PBE+D3 gives cubic zinc cadmium telluride (ZnCd<sub>3</sub>Te<sub>4</sub>) (P-43m) a calculated energy band gap of 0.82 eV.
PBEsol predicts that Cs2PbCdBr3Cl3 (Pmmm) has a calculated energy band gap of 0.88 eV.
HSE06@PBE gives tetragonal silver indium gallium telluride (Ag<sub>2</sub>InGaTe<sub>4</sub>) (I-4) a calculated energy band gap of 1.11 eV. Experiment gives AgGa0.5In0.5Te2 (alloy, I-42d) a band gap of 1.14 eV (film, optical absorption).
HSE06@PBE gives a 2D sheet of Sn<sub>2</sub>GeSb<sub>6</sub>Te<sub>12</sub> a calculated energy band gap of 0.94 eV.
LDA gives a slab cut parallel to the (100) plane of WGeSi (film thickness ~8 Å) a calculated energy band gap of 0.00 eV.
WC gives a (110)-oriented surface of D03-ordered triiron aluminide (8.1 Å slab) a calculated energy band gap of 0.00 eV. In the lab, bulk Fe3Al (Fm-3m) shows a band gap of 0 eV (metallic, no gap).
PBE+D3(BJ) gives a (11-20)-oriented surface of trigonal CdHgSTe (P3m1) (8.7 Å slab) a calculated energy band gap of 1.14 eV.
PBEsol gives a (001)-oriented surface of cubic carbon (Ia-3) (H-terminated 6.7 Å slab) a calculated energy band gap of 2.61 eV. As measured, bulk C (diamond, Fd-3m) has a band gap of 5.5 eV (300 K).
HSE06@PBE gives monoclinic Pb<sub>3</sub>CdSe<sub>2</sub>Te<sub>2</sub> (C2/m) a calculated energy band gap of 0.85 eV.
HSE06@PBE predicts that the (0001) surface of β-Si3N4 (P63/m) (4.4 Å film) has a calculated energy band gap of 2.61 eV. Experiment gives bulk Si3N4 (c (cubic), Fd-3m) a band gap of 4.8 eV.
r²SCAN gives a (110)-oriented surface of tetragonal Ti-W-Ru-Cu compound TiWRuCu (P4mm) (4.4 Å slab) a calculated energy band gap of 0.00 eV.
PBE predicts that a slab cut parallel to the (001) plane of Y-Ni compound YNi (approximately 11 Å thick, with Si on the outermost Ni sites) has a calculated energy band gap of 0.00 eV.
r2SCAN0 gives monoclinic BiSb<sub>3</sub>Te<sub>6</sub> (Pm) a calculated energy band gap of 1.19 eV. Experimentally, BiSb3Te6 (alloy, R-3m) has a band gap of 0.17 eV (FTIR absorption edge).
HSE06@PBE gives the (11-20) surface of Zn2SSe (P3m1) (9.9 Å film) a calculated energy band gap of 3.12 eV.
PBE0@PBE gives a (11-20)-oriented surface of trigonal Al<sub>2</sub>GaP<sub>2</sub>As (P3m1) (7.9 Å slab) a calculated energy band gap of 2.59 eV.
rSCAN predicts that a (100)-oriented surface of rutile (titanium dioxide) (6.9 Å slab) has a calculated energy band gap of 2.54 eV. Experiment gives bulk TiO2 (rutile, P42/mnm) a band gap of 3.0 eV.
PBE predicts that hexagonal Mg-Zn-In compound Mg<sub>3</sub>ZnIn<sub>2</sub> (P-62m) has a calculated energy band gap of 0.00 eV.
r²SCAN predicts that a (11-20)-oriented surface of trigonal lithium niobate (7.8 Å slab) has a calculated energy band gap of 3.44 eV. Experiment gives bulk LiNbO3 (R3c) an optical gap of 3.78 eV.
HSE06@PBE predicts that a 2D sheet of indium aluminum gallium selenide (In<sub>4</sub>AlGaSe<sub>6</sub>) has a calculated energy band gap of 2.54 eV.
HSE06@PBE gives a (11-20)-oriented surface of rhombohedral GeSnSSe (R3m) (8.0 Å slab) a calculated energy band gap of 1.41 eV.
PBEsol gives a (11-20)-oriented surface of hexagonal W<sub>2</sub>GeSi (P-6m2) (6.3 Å slab) a calculated energy band gap of 0.00 eV.
LDA (VWN) predicts that the (110) surface of galena (PbS) (Fm-3m) (10.6 Å film) has a calculated energy band gap of 0.00 eV. Experimentally, bulk PbS (Fm-3m) has a band gap of 0.41 eV (direct).
GW (G0W0@PBE) gives zinc-blende HfC (F-43m) a calculated energy band gap of 0.56 eV.
PBEsol gives a (11-20)-oriented surface of trigonal ZrSiC<sub>2</sub> (P3m1) (4.9 Å slab) a calculated energy band gap of 0.00 eV.
WC gives a (10-10)-oriented surface of trigonal magnesium tin sulfide (Mg<sub>2</sub>SnS<sub>3</sub>) (P-3m1) (16.4 Å slab) a calculated energy band gap of 1.03 eV.
B3LYP predicts that high-temperature tetragonal niobium oxyphosphate has a calculated energy band gap of 5.10 eV.
PBEsol predicts that trigonal mercury magnesium selenide (HgMgSe<sub>2</sub>) (P3m1) has a calculated energy band gap of 0.25 eV.
HSE06 predicts that SnSi4C5 (Cm) has a calculated energy band gap of 1.85 eV.
PBE predicts that HfCd (P4/nmm) has a calculated energy band gap of 0.00 eV.
HSE06@PBE predicts that a sheet of Ga4Te3S has a calculated energy band gap of 1.74 eV.
HSE03 gives a 2D sheet of Hf<sub>2</sub>Se<sub>3</sub>S a calculated energy band gap of 1.19 eV.
PBEsol predicts that a (11-20)-oriented surface of rhombohedral HfTaCN (R3m) (7.9 Å slab) has a calculated energy band gap of 0.00 eV.